PBEsol run on C1b MnPtSn, at 3 GPa finished: lattice constant a = 6.069 Å, crystallographic density Dx = 10.96 g/cm³, average nearest-neighbour interatomic distance = 2.628 Å, minimum distance from Pt to its nearest neighbors = 2.628 Å, d_max from Pt to its first coordination shell = 2.628 Å, relative volume variation = -2.414 % [observed: MnPtSn (F-43m) at ambient pressure: a = 6.263 Å (diffraction)]
revTPSS run on rhombohedral MnSbO3 [R3m], -3% (0001) biaxial strain, out-of-plane dimension fixed finished: max. atomic spin moment ms = 3.623 Bohr magnetons
PBEsol run on monoclinic GaAl5P6 (gallium aluminum phosphide) [Cm], under biaxial strain of +1% in the (100) plane finished: lattice constant a = 16.69 Å, b = 3.905 Å, lattice parameter c = 7.808 Å, crystallographic density Dx = 2.622 g/cm³, average nearest-neighbour interatomic distance = 2.373 Å, minimum distance from Al to its nearest neighbors = 2.373 Å
PBE+D3(BJ) run on SnSe2 [P63/mmc] finished: formation energy from the elements = -0.17 eV per atom [observed: SnSe2 (P-3m1): formation enthalpy = -121.34 kJ/mol, or -0.41919 eV/atom]